Simulation summary

AsTe (Fm$\bar{3}$m) by v2-sregTM -> DOS near E$_F$ (about ±0.2 eV) 0.510 states/eV per atom, average Fermi velocity 15.27 10⁵ m/s
Ti$_4$Mo (I4/m), +1.5% uniaxial strain along [100], other dimensions held by r²SCAN -> DOS near E$_F$ (about ±0.2 eV) 1.473 states/eV per atom, strain energy 0.797 meV per atom, longitudinal stress in uniaxial tension (+) or compression (−) 2.156 GPa
Mo$_3$Ga$_2$ (P4/mbm), on the lattice of Mo3Al2 by rev-vdW-DF2 -> DOS near E$_F$ (about ±0.2 eV) 0.763 states/eV per atom
Hf$_5$Mo$_4$Fe (P4/mmm) by MS-PBEl -> DOS near E$_F$ (about ±0.2 eV) 1.299 states/eV per atom
NaUS$_4$ (R$\bar{3}$m) by r²SCAN -> DOS near E$_F$ (about ±0.2 eV) 0.733 states/eV per atom, elastic constant C$_{11}$ 56.55 GPa, elastic constant C$_{12}$ 112.2 GPa, elastic constant C$_{13}$ 18.60 GPa, elastic constant C$_{33}$ 29.18 GPa, elastic constant C$_{44}$ 12.29 GPa
Hf$_2$ZrCrN$_4$ (Pmmm) by r²SCAN -> DOS near E$_F$ (about ±0.2 eV) 0.296 states/eV per atom, near-E$_F$ spin polarization 1.75 %, G$_{Hill}$ 162.5 GPa, Hill Young's modulus E$_H$ 403.1 GPa, largest atomic spin magnetic moment 2.752 μ_B, Poisson's ratio ν$_H$ in the Hill approximation 0.240
Ti$_3$NbCoAl$_5$ (P4mm) by r²SCAN -> DOS near E$_F$ (about ±0.2 eV) 0.683 states/eV per atom
Heusler NbCo$_2$Al, -1% uniaxial strain along [001] by r²SCAN -> DOS near E$_F$ (about ±0.2 eV) 0.213 states/eV per atom, average Fermi velocity 4.608 10⁵ m/s, near-E$_F$ spin polarization 99.98 %, largest atomic spin magnetic moment 1.186 μ_B; vs experiment: unstrained NbCo2Al (Fm-3m): ordered moment 0.67 μB (for Co)